With r2SCAN+D4, we obtain for copper gold iodide (Cu$_{3}$AuI$_{4}$) (P$\bar{4}$3m) a volume per atom of 28.4 Å^3/atom.

Calculations on KGa$_{2}$I$_{2}$Br$_{5}$ (P1) with r2SCAN+rVV10 yield a volume per atom of 35.1 Å^3/atom.

Calculations on magnesium vanadium aluminum silicide (MgV$_{2}$Al$_{4}$Si) (Pmm2) with PBE yield a volume per atom of 14.8 Å^3/atom.

With r2SCAN, we obtain for Mg$_{2}$NbBO$_{6}$ (Pnma) a volume per atom of 9.9 Å^3/atom.

With r2SCAN, we obtain for lithium silver strontium oxide (LiAgSr$_{2}$O$_{4}$) (P4/mmm) a volume per atom of 13.8 Å^3/atom.

With r2SCAN+rVV10, we obtain for Ba$_{2}$H$_{3}$Br (P$\bar{3}$m1) a volume per atom of 21.4 Å^3/atom. Experimentally, it has a volume of 21.56 Å³/atom (diffraction).

With r2SCAN+rVV10, we obtain for rubidium scandium sulfide (RbScS$_{2}$) (R$\bar{3}$m) a volume per atom of 24.0 Å^3/atom. Experiment gives it a volume of 23.98 Å³/atom (293 K, diffraction).

With r2SCAN, we obtain for KNaTa$_{2}$O$_{5}$F$_{2}$ (Ima2) a volume per atom of 13.6 Å^3/atom.

With r2SCAN, we obtain for lanthanum indium telluride (LaInTe$_{2}$) (R$\bar{3}$m) a volume per atom of 37.5 Å^3/atom.

Calculations on ThNCl (P4/nmm) with rev-vdW-DF2 yield a volume per atom of 19.2 Å^3/atom.

Calculations on NaNbTeS (P2$_{1}$/m) with r2SCAN yield a volume per atom of 22.0 Å^3/atom.

Calculations on intermetallic YCd$_{2}$ (I4/mmm) with PBE yield a volume per atom of 24.6 Å^3/atom. Experimentally, YCd2 (P-3m1) has a volume of 24.09 Å³/atom (diffraction).

Calculations on potassium sodium barium antimonide (K$_{2}$Na$_{2}$BaSb$_{2}$) (R3m) with r2SCAN+rVV10 yield a volume per atom of 35.4 Å^3/atom.

With r2SCAN, we obtain for Lu$_{3}$In$_{3}$GeF$_{22}$ (R$\bar{3}$) a volume per atom of 15.6 Å^3/atom.

With PBEsol, we obtain for intermetallic SrPd$_{2}$In$_{2}$ (I4/mmm) a volume per atom of 23.5 Å^3/atom.

Calculations on AgLaOTe (P4/nmm) with r2SCAN yield a volume per atom of 22.4 Å^3/atom.